At the DFT (LDA) level, Cd4MnS5 (R3m) (-3% biaxial strain in the (0001) plane) shows a computed energy band gap of 0.0 eV.
According to PET-MAD-S 1.6 (machine-learned potential), rhombohedral Nb2Ti2ZrN5 (R3m, rhombohedral) has a volume of 11 Å³/atom.
At the DFT (r2SCAN) level, Ni2OTe (P3m1) shows a DOS near EF (about ±0.2 eV) of 0.821 states/eV per atom and a Fermi-surface average of vF of 3.599 10⁵ m/s.
According to PET-OMAD-S (machine-learned potential), rhombohedral Ti2Zr2CN3 (R3m, rhombohedral) has a minimum optical phonon frequency ω_min at the Γ point (imaginary modes negative) of 124.9 cm-1.
According to PBE+D3(BJ), hexagonal ReSTe (P-6m2, hexagonal) (P = 6 GPa) has a volume of 18 Å³/atom. As measured, ReSTe (F-43m) at ambient pressure has a volume of 21.11 Å³/atom (296 K, diffraction).
At the DFT (PBEsol) level, In2GaAl2P5 (R3m) shows a lattice parameter a of 3.976 Å, a c of 48.82 Å, a mass per unit volume of 3.787 g cm⁻³ and a ⟨dNN⟩ of 2.394 Å.
At the hybrid DFT (HSE06) level, zincblende magnesium monoxide (cell parameters taken from ZnO) shows a computed Eg (direct) of 5.286 eV. In the lab, unstrained MgO (Fm-3m) shows a band gap of 7.8 eV.
At the DFT (PBEsol) level, rhombohedral HfSiC2 (R3m, rhombohedral) (ε_biax = +1% in the (0001) plane) shows a lattice parameter a of 3.314 Å, a c of 16.59 Å, a mass per unit volume of 7.278 g cm⁻³, a ⟨dNN⟩ of 1.969 Å, a shortest Hf–X distance (X in the first shell) of 2.100 Å and a longest Hf bond length in the first coordination shell of 2.201 Å.
At the DFT (PBE) level, rhombohedral ordered Sc0.5In0.25Al0.25N (R3m, rhombohedral) (ordered, space group R3m, 30% unlike pairs) shows a mh* (harmonic average over directions) of 0.632 m₀ and a total energy with respect to the R-3m configuration with 40% unlike-atom pairs of -5.735 meV atom⁻¹.
According to PBEsol+D3(BJ), trigonal AlGa5N6 (P3m1, trigonal) ((0001) in-plane biaxial strain of -1.5%, no out-of-plane cell relaxation) has a conduction-band effective mass of 0.20 m₀.
According to MACE-MPA-0 (machine-learned potential), tetragonal Al2IrRh (P4/mmm, tetragonal) (cell parameters taken from RhCoAl2) has a minimum optical phonon frequency ω_min at the Γ point (imaginary modes negative) of 138.5 cm-1.
At the EAM (force field) level, trigonal TaTi (P3m1, trigonal) (P = 1.5 GPa) shows a volume of 18 Å³/atom.
According to PET-OMat-S (machine-learned potential), β-tritin tetranitride (P63/m, hexagonal) has a G_Hill of 29.34 GPa, a Young's modulus E in the Hill approximation of 80.80 GPa, an elastic constant C11 of 147.2 GPa, an elastic constant C12 of 100.2 GPa, an elastic constant C13 of 64.48 GPa and an elastic constant C33 of 240.4 GPa. Measurements on Sn3N4 (γ, spinel, Fd-3m) find a shear modulus of 64 GPa (nanoindentation).
At the DFT (r2SCAN) level, orthorhombic CrHfN (Cmmm, orthorhombic) shows a DOS near EF (about ±0.2 eV) of 0.624 states/eV per atom, a spin polarization near the Fermi level of 16.32 % and a largest local magnetic moment (spin contribution) of 1.942 μB.
According to WC, a freestanding sheet of ordered GeS0.5Se0.5 (isotropic in-plane strain of +4%) has a CBM depth below vacuum of 3.7 eV.
According to DFT (PBE), SnWO5 (Pm) (at 12 GPa) has a lattice parameter a of 3.698 Å, a b lattice parameter of 3.733 Å, a c of 6.405 Å, a mass per unit volume of 7.191 g cm⁻³, a ⟨dNN⟩ of 1.893 Å and a shortest O–X distance (X in the first shell) of 1.803 Å.